Calculated properties

r2SCAN+rVV10 run on IrTaTe4 (P21/m) finished: volume per atom = 27.2 Å^3/atom
optB86b-vdW run on TlIn2Br3 (No. 63) finished: volume per atom = 32.4 Å^3/atom
r2SCAN run on Cu2MnSb (R-3m) finished: volume per atom = 15.9 Å^3/atom
r2SCAN run on AgI (P63/mmc) finished: volume per atom = 29.1 Å^3/atom [lab value: AgI (P6mm): volume 34.45 Å³/atom (diffraction)]
r2SCAN run on SrZnGa (No. 187) finished: volume per atom = 24.8 Å^3/atom
r2SCAN run on LaCd2Si2 (I4/mmm) finished: volume per atom = 22.8 Å^3/atom
PBEsol run on NaAsS2 (No. 15) finished: volume per atom = 21.8 Å^3/atom [lab value: NaAsS2 (P21/c): volume 23.13 Å³/atom (diffraction)]
r2SCAN run on BaMg2In2 (No. 139) finished: volume per atom = 29.9 Å^3/atom
r2SCAN+rVV10 run on Th5SiSb3 (No. 193) finished: volume per atom = 28.1 Å^3/atom
r2SCANh run on K4HfTiO6 (No. 8) finished: volume per atom = 16.7 Å^3/atom
r2SCAN+rVV10 run on SrLu2Po4 (No. 10) finished: volume per atom = 37.4 Å^3/atom
r2SCAN run on SrSbS2Cl (No. 62) finished: volume per atom = 26.9 Å^3/atom
r2SCAN+rVV10 run on Rb2MgSiSe4 (No. 5) finished: volume per atom = 31.2 Å^3/atom
HSE06+D3 run on Cd3S2Br2 (R-3m) finished: volume per atom = 22.9 Å^3/atom
r2SCAN+rVV10 run on CsHgScI6 (No. 216) finished: volume per atom = 44.7 Å^3/atom
r2SCAN run on β-NiGa finished: volume per atom = 11.9 Å^3/atom [lab value: volume 12.02 Å³/atom (diffraction)]
r2SCAN run on KNi3TlS2 (No. 166) finished: volume per atom = 21.3 Å^3/atom
vdW-DF3-opt2 run on PbBiAsTe (P4/mmm) finished: volume per atom = 30.6 Å^3/atom
r2SCAN run on Nb2O5 (Cm), no spin finished: volume per atom = 14.7 Å^3/atom [lab value: Nb2O5 (C2/c): volume 11.91 Å³/atom (diffraction)]
r2SCAN run on KCuZrTe3 (No. 63) finished: volume per atom = 29.8 Å^3/atom
r2SCAN run on Ti20Al12N13 (No. 156) finished: volume per atom = 12.7 Å^3/atom
PBEsol run on YAlSn2 (P4/mmm) finished: volume per atom = 23.0 Å^3/atom
r2SCAN run on IrO2 (P-3m1), no spin finished: volume per atom = 12.1 Å^3/atom [lab value: IrO2 (P42/mnm): volume 10.68 Å³/atom (diffraction)]
r2SCAN run on LiLaSb2 (No. 129) finished: volume per atom = 26.9 Å^3/atom
r2SCAN+rVV10 run on CoO(OH) (cobalt(III) oxyhydroxide) (No. 160) finished: volume per atom = 7.6 Å^3/atom [lab value: CoO(OH) (P63/mmc): volume 7.77 Å³/atom (diffraction)]
r2SCAN+rVV10 run on CsLi2BrCl2 (Immm) finished: volume per atom = 25.4 Å^3/atom
r2SCAN run on RbSc2NTe2 (No. 123) finished: volume per atom = 26.6 Å^3/atom
PBEsol run on Ti3CdN (No. 221) finished: volume per atom = 14.1 Å^3/atom
r2SCAN run on Sr2Pd2Pt2P3 (No. 119) finished: volume per atom = 18.9 Å^3/atom
r2SCAN run on NaAl(SO4)2 (P-3) finished: volume per atom = 11.7 Å^3/atom
r2SCAN run on SrPb4Be16Ti4O29 (No. 8) finished: volume per atom = 9.4 Å^3/atom
r2SCAN run on KBa2Au3 (No. 164) finished: volume per atom = 31.2 Å^3/atom